First-principles data

Task: estimate the HSE06 hybrid DFT result for trigonal InO8ScW2 (P-3m1) (4 GPa).
Answer: theoretical direct band gap 3.706 eV

Q: What does r2SCAN+D3(BJ) give for orthorhombic GaInS3 (Cmc21) ((010) plane strained biaxially by -0.75%)?
A: The theoretical direct band gap is 2.552 eV.
Experiment gives unstrained GaInS3 (P61) a band gap of 2.73 eV (imaging spectroscopic ellipsometry).

Task: estimate the HSE06 hybrid DFT result for orthorhombic Cu2GeO4 (Fddd) ((110) plane strained biaxially by +1%).
Answer: theoretical direct band gap 3.732 eV, largest local magnetic moment (spin contribution) 0.761 Bohr magnetons, strain energy 1.101 meV/atom and mean in-plane stress (negative in compression) 1.600 GPa
When unstrained Cu2GeO4 (I41/amd) is measured, the ordered moment is 0.89 μB (for Cu, 2 K, neutron powder diffraction).

Task: estimate the HSE06 hybrid DFT result for orthorhombic AsK2O8PSr2 (Amm2) (constrained to the Sr2Ag2AsPO8 lattice).
Answer: theoretical direct band gap 6.173 eV